- 2H-WSe$_2$ in P6$_3$/mmc, #194: hybrid DFT (HSE06) calculated band gap 1.71 eV [observed: band gap 1.16 eV (single crystal, indirect, photocurrent spectroscopy)]
- NaBi$_2$O$_2$Cl$_3$ in I4/mmm, #139: hybrid DFT (HSE06) calculated band gap 3.05 eV
- LiScTe$_2$ in R-3m, #166: r2SCAN+rVV10 calculated band gap 0.78 eV
- ScPO$_4$ in Cmcm, #63: hybrid DFT (HSE06) calculated band gap 6.15 eV [observed: ScPO4 (I41/amd): band gap 7.2 eV]